compound; space group; case; theory; remark; result; experimental value
cubic perovskite BaTiO₃; -; +2.4% biaxial (111) strain at constant perpendicular cell length; PET-OMat-S (machine-learned potential); -; "E_strained − E_unstrained 17.74 meV atom⁻¹; direction-averaged in-plane stress σ_ip (positive for tension) 8.547 GPa"; -
2H delafossite CuGaO₂; -; -; GGA-PBE; without LO-TO splitting; top zone-centre optical mode 717 1/cm; CuGaO2 (rhombohedral delafossite, R-3m): highest zone-centre phonon = 729 cm⁻¹ (Raman spectroscopy)
RbCuO; I4/mmm, tetragonal; initial structure: I4̄m2; GGA-PBE; doubtful: it includes the strain energy of another functional's geometry; energy relative to the I4/mmm phase -0.03 meV atom⁻¹; -
YIn₂N₃; Immm, orthorhombic; -; PET-OMAD-S (machine-learned potential); -; lowest zone-center optical phonon frequency (negative if imaginary) 124.5 1/cm; -
RbAs; P2₁2₁2₁, orthorhombic; at 3 gigapascals; GGA-PBEsol; -; volume 30 Å³/atom; RbAs (P212121) at ambient pressure: volume = 34.27 Å³/atom (diffraction)
HgGaSSe; R3m, rhombohedral; in the InGaSSe lattice; DFT-LDA; -; DOS near E_F (about ±0.2 eV) 0.554 states/eV per atom; -
SnSi3Ge4; P-4m2; -0.8% uniaxial strain along [001]; GFN1-xTB (tight binding); -; "E_strained − E_unstrained 0.304 meV atom⁻¹; axial stress under uniaxial loading (tensile positive) -0.499 GPa"; -
Pb₃SnTi₂O₉; P4mm, tetragonal; -; LAK; -; hole effective mass m_h* harmonically averaged over directions 0.632 m0; -
Pb₃BPO₃; P6₃/mmc, hexagonal; -; r2SCAN+rVV10; -; volume 18 Å³/atom; -
stishovite (SiO2); P42/mnm; -; LDA (VWN); -; calculated band gap 5.3 eV; optical gap = 8.75 eV (single crystal, 290 K, optical absorption threshold)
In₂Al₂O₃S₃; R3, rhombohedral; at 10 gigapascals; GGA-PBE; -; DOS near E_F (about ±0.2 eV) 0.163 states/eV per atom; -
WZrS2Se2; Pm; -; PBE+D3(BJ); -; volume 21 Å³/atom; -
Li3N; P6/mmm; -; BLYP; -; calculated smallest valence-to-conduction band gap at the same k-point 1.552 eV; -
AcN; P6₃mc, hexagonal; biaxially strained by +1.5% in the (0001) plane; PET-OMat-S (machine-learned potential); -; lowest zone-center optical phonon frequency (negative if imaginary) 64.82 1/cm; -
ZrPd₄Te₅Se₅; P3m1, trigonal; -; vdW-DF-cx; -; volume 23 Å³/atom; -
ScBN₂; P6̄m2, hexagonal; -; rev-vdW-DF2; -; "DOS near E_F (about ±0.2 eV) 0.511 states/eV per atom; mean carrier speed at the Fermi energy 1.734 10⁵ m/s"; -
Al2PAs; Cm; -; PET-OMat-S (machine-learned potential); -; lowest zone-center optical phonon frequency (negative if imaginary) 80.98 1/cm; -
Gd₂Cu₂Pb; P4/mbm, tetragonal; -; PBE+U; -; maximum spin magnetic moment on a single atom 6.980 μB; -
In2S3; R-3c; -; PBE0@PBE; -; calculated smallest valence-to-conduction band gap at the same k-point 1.959 eV; In2S3 (β, I41/amd): smallest direct gap = 2.03 eV (300 K, optical)
Bi₂Se; I4₁/amd, tetragonal; -; GGA-PBEsol; -; volume 31 Å³/atom; -
RuNiCu; I4mm, tetragonal; in the CoNiCu lattice; GGA-PBEsol; -; "resistivity–mean free path product in the basal plane 4.816 10⁻¹⁶ Ω m²; product of resistivity and electron mean free path along the c direction 7.739 10⁻¹⁶ Ω m²"; -
SiC; Pmm2, orthorhombic; -; PET-OMAD-S (machine-learned potential); doubtful: it includes the strain energy of another functional's geometry; formation enthalpy 0.8 eV atom⁻¹; SiC (β, cubic, F-43m): formation enthalpy = -65 kJ/mol (298 K)
CoTe₂; -; 2D sheet, ε_biax = -1% in plane; MS2; -; DOS near E_F (about ±0.2 eV) 0.409 states/eV per atom; -
HfSSe; P3m1; +4.5% uniaxial strain along [0001], other dimensions held; PBE+D3(BJ); -; "E_strained − E_unstrained 4.723 meV atom⁻¹; axial stress under uniaxial loading (tensile positive) 1.378 GPa"; -
HfSiC₂; P3m1, trigonal; -; PW91; -; m_e* 0.61 m0; -
TiTaNb2; Pmmm; -; DFT-LDA; -; volume 17 Å³/atom; -
Sc3GaN4; R-3m; -; GGA-PBEsol; -; volume 11 Å³/atom; -
Mg₃Sb₂; P3̄m1, trigonal; biaxially strained by +1% in the (112̄0) plane; GGA-PBEsol; -; volume 26 Å³/atom; unstrained Mg3Sb2 (P-3m1): volume = 26.18 Å³/atom (diffraction)
TiMoN2; P-6m2; P-6m2 order with 6% unlike pairs; GGA-PBE; -; volume 10 Å³/atom; -
tetragonal SrC2; I4/mmm; -; GGA-PBE; -; formation enthalpy -0.1 eV atom⁻¹; formation enthalpy = -84.5 kJ/mol, or -0.292 eV/atom (tetragonal, 298 K)
TaVNb2O10; Cm; -; GGA-PBEsol; doubtful; m_e* 0.59 m0; -
ordered Ta₀.₅Nb₀.₅N; P6̄m2, hexagonal; at 12 gigapascals; GGA-PBEsol; -; "unit-cell edge length a 2.921 Å; c-axis lattice parameter 5.476 Å; volumetric mass density 12.38 g/cm^3; mean distance to the closest neighbouring atom 2.171 Å; shortest N–X distance (X in the first shell) 2.169 Å; largest N–ligand distance in the first coordination shell 2.175 Å"; -